| formula | symmetry | system | functional | remark | result | measured |
|---|---|---|---|---|---|---|
| BiIn | F-43m | (110) slab, 12.1 Å film | DFT (PBE) | - | vacuum work function 4.1 eV | - |
| TaTiBa2O6 | P4/mmm | neutral Ba vacancy, 30-atom cell, from the pure elements | MACE-MPA-0 (machine-learned potential) | - | formation energy 2.2 eV | - |
| ordered IrAl0.25Ga0.75 | Im-3m | - | DFT (PBEsol) | - | GH 64.01 GPa; VRH-averaged elastic modulus E 176.8 GPa; maximum phonon frequency at Γ (simulation cell) 298.6 1/cm; ΔE_mix vs. Pm-3m IrGa and Pm-3m IrAl 8.800 meV per atom; νH 0.381; isotropic aggregate VP 4.670 km/s | - |
| AlCdTi4C2 | P-6m2 | - | DFT (PBEsol) | - | c33 252.0 GPa; c44 57.68 GPa | - |
| 4H-SiC | P63mc | - | HSE06@PBE | - | calculated bandgap 3.2 eV | band gap = 3.3 eV (4H, indirect) |
| ThCr2Si2-type Ru2BaAs2 | - | (101) slab, 4.0 Å film | DFT (PBE) | - | electron affinity (EA) 4.1 eV | - |
| Bi2O2BrCl | Imma | Pb substituting for Bi (site 2 of 2), 1 in 8 | DFT-LDA | doubtful: the moment doesn't fit the electron count, so bands are partly filled on this k-mesh | total spin magnetic moment of the cell 0.792 μ_B; largest atomic spin magnetic moment 0.139 μ_B | - |
| Pb4GeSeTe4 | R3m | (11-20) slab, 8.8 Å film | DFT (PBE) | - | electron affinity (EA) 3.9 eV | - |
| NbYO4 | P2/c | - | DFT (PBEsol) | - | bulk modulus B0 161 GPa | - |
| FeCo | Imma | (001) slab, 7.9 Å film | DFT (PBE) | doubtful: it includes the strain energy of another functional's geometry | surface energy 2.5 J/m^2 | - |
| LaNaTe2 | R-3m | - | PET-OMat-S+D3(BJ) (machine-learned potential) | - | heat of formation -1.4 eV/atom | - |
| Al2SrSi2 | P-3m1 | (11-20) slab, 10.4 Å film | WC | - | electron affinity (EA) 3.5 eV | - |
| La2PI2 | P-3m1 | sheet, 1 layer | PET-MAD-S 1.6 (machine-learned potential) | doubtful: it includes the strain energy of another functional's geometry | heat of formation -1.9 eV/atom | - |
| W2InCuO8 | C2/c | - | DFT (PBE) | - | cell volume per atom 12 Å³/atom | volume = 11.68 Å³/atom (diffraction) |
| Ga3PAsSb | Imm2 | - | MACE-MPA-0 (machine-learned potential) | - | bulk modulus B0 60 GPa | - |
| Ge2Si | P3m1 | (11-20) slab, 5.9 Å film, hydrogen-capped | DFT (PBE) | doubtful: it includes the strain energy of another functional's geometry | surface formation energy with respect to the bulk and H2 molecules 0.250 J/m^2 | - |
| W2MoTaN4 | P3m1 | - | DFT (PBEsol) | - | density of states within about 0.2 eV of the Fermi energy 0.322 states/eV per atom | - |
| TiSTe | P3m1 | sheet, 2 layers | r²SCAN+D3(BJ) | - | density of states within about 0.2 eV of the Fermi energy 0.305 states/eV per atom | - |
| Bi2SSeTe | R3m | - | PBE+D3(BJ) | - | cell volume per atom 29 Å³/atom | - |
| AlRu2Ta | P4/mmm | (110) slab, 4.4 Å film | DFT-LDA | doubtful: it includes the strain energy of another functional's geometry | surface energy 2.7 J/m^2 | - |
| Al8In2ScYN12 | Cm | - | PET-OMat-S (machine-learned potential) | - | heat of formation -1.2 eV/atom | - |
| ordered Hf0.25Ti0.75 | P4/mmm | substitutional Ta impurity at the Hf site, 1 in 8 | r2SCAN meta-GGA | - | density of states within about 0.4 eV of the Fermi energy 1.531 states/eV per atom | - |
| Ta2SrBa3O9 | P-3m1 | - | DFT-LDA | - | lattice parameter along the a axis 5.876 angstrom; c lattice constant 7.474 angstrom | a = 5.95, c = 7.47 Å (powder) |
| AgAl | R-3m | (11-20) surface, 8.8 Å film | WC | doubtful: it includes the strain energy of another functional's geometry | surface energy 1.1 J/m^2 | - |